Simulation summary

## trigonal sodium thorium arsenide (Na₂ThAs₂) [P-3m1]
GGA-PBEsol results
computed smallest direct gap: 1.482 eV

## rhombohedral ZnSe (zinc selenide) [R3m], (11-20) slab, 8.0 Å slab
HSEsol results
computed smallest direct gap: 3.078 eV
experiment: bulk ZnSe (F-43m): band gap = 2.7 eV (bulk)

## (0 1 0)-oriented orthorhombic Cd₃PbSe₂Te₂ surface [Amm2], 10.1 Å slab
HSE results
computed smallest direct gap: 2.354 eV

## (1 0 0)-oriented tetragonal HgSSe₂Zn₂ surface [I-4m2], 8.0 Å slab
N12-SX results
computed smallest direct gap: 1.935 eV

## (1 1 0)-oriented orthorhombic AsGaInN surface [Pmc2₁], 9.9 Å slab
r2SCAN+D4 results
computed smallest direct gap: 1.048 eV

## hexagonal potassium zinc phosphide (KZnP) [P6₃/mmc]
r2SCAN+rVV10 results
computed smallest direct gap: 1.370 eV

## orthorhombic scandium aluminum tantalum oxide (ScAlTa₂O₈) [Cmmm], (0 1 0) slab, 10.1 Å slab
HSE results
computed smallest direct gap: 3.717 eV

## orthorhombic S₄SnTe [Pmn2₁]
HISS results
computed smallest direct gap: 1.700 eV
hole effective mass mh* harmonically averaged over directions: 0.653 mₑ

## CdZn3O4 [I-42m], (100) surface, 7.0 Å film
HSEsol results
computed smallest direct gap: 1.361 eV
experiment: CdZn3O4 (alloy, P63mc): band gap = 2.46 eV (film, near-band-edge luminescence)

## VMoTaO6 [P-421m], (001) surface, 17.1 Å film
HSE results
remark: doubtful
computed smallest direct gap: 0.278 eV

## monoclinic CdClI [P2₁/m], atomically thin sheet, layer count 2
HSE06+D3 results
computed smallest direct gap: 3.745 eV

## orthorhombic barium magnesium germanide (Ba₃MgGe₂) [Ibam], (0 1 0) slab, 7.7 Å slab
HSE results
computed smallest direct gap: 0.437 eV